{"formula": "TaNbB3", "sg": "C2/m", "case": "2 + 2 superlattice", "xc": "PBEsol", "heat of formation [eV atom⁻¹]": -0.82}
{"formula": "B2 TaW", "xc": "LDA", "N(E) within ~0.4 eV of E_F [states/eV per atom]": 0.691}
{"formula": "α-MnSe", "sg": "Fm-3m", "xc": "rSCAN", "remark": "not the ground state", "average volume per atom [Å3/atom]": 20.3, "experimental value": "volume = 20.66 Å³/atom (diffraction)"}
{"formula": "W4Co", "sg": "I4/m", "xc": "optPBE-vdW", "remark": "doubtful: it includes the strain energy of another functional's geometry", "heat of formation [eV atom⁻¹]": 0.21}
{"formula": "CdHgTe2", "sg": "P4/mmm", "case": "1 + 1 superlattice", "xc": "AM05", "N(E) within ~0.4 eV of E_F [states/eV per atom]": 0.434}
{"formula": "AlB2-type CrB2", "xc": "r2SCAN", "remark": "doubtful", "average volume per atom [Å3/atom]": 7.8, "experimental value": "volume = 7.82 Å³/atom (diffraction)"}
{"formula": "CrCoSi", "sg": "P6_3/mmc", "xc": "PBEsol", "calculated density [g cm⁻³]": 6.957, "mean nearest-neighbour distance [Å]": 2.339, "unit-cell edge length a [Å]": 3.958, "lattice parameter c [Å]": 4.893, "Si–neighbour distance averaged over the 11 closest atoms [Å]": 2.482}
{"formula": "K2Ga2O2TeS", "sg": "Pmm2", "case": "1 + 1 superlattice", "xc": "r2SCAN", "S–neighbour distance averaged over the 2 closest atoms [Å]": 2.323}
{"formula": "PdAgAuSe", "sg": "Amm2", "case": "1 + 1 superlattice", "xc": "HSE06", "remark": "doubtful: it includes the strain energy of another functional's geometry", "heat of formation [eV atom⁻¹]": -0.14}
{"formula": "Ta3Rh", "sg": "Pm-3n", "xc": "MS-B86bl", "remark": "doubtful: it includes the strain energy of another functional's geometry", "heat of formation [eV atom⁻¹]": -0.36}
{"formula": "TiTaNbCo", "sg": "F-43m", "xc": "HSE06", "N(E) within ~0.4 eV of E_F [states/eV per atom]": 0.817}
{"formula": "Ti2SeS", "sg": "P-6m2", "case": "1 + 1 superlattice", "xc": "PBEsol", "N(E) within ~0.4 eV of E_F [states/eV per atom]": 0.348}
{"formula": "HfFeZn4", "sg": "F-43m", "xc": "MGGAC", "harmonic average of the effective mass of holes over crystal directions [mₑ]": 0.408}
{"formula": "RbHSO3", "sg": "P-1", "xc": "r2SCAN", "average volume per atom [Å3/atom]": 14.9}
{"formula": "Ti2W2C3", "sg": "C2/m", "xc": "r2SCAN", "unit-cell edge length a [Å]": 10.08, "b [Å]": 3.042, "lattice parameter c [Å]": 5.254, "calculated density [g cm⁻³]": 10.50, "mean nearest-neighbour distance [Å]": 2.100, "β (conventional cell) [deg]": 101.2}
{"formula": "CrFeIrPt", "sg": "Pmm2", "case": "2 + 2 superlattice", "xc": "BEEF-vdW", "remark": "not the ground state; doubtful: it includes the strain energy of another functional's geometry", "heat of formation [eV atom⁻¹]": -0.03}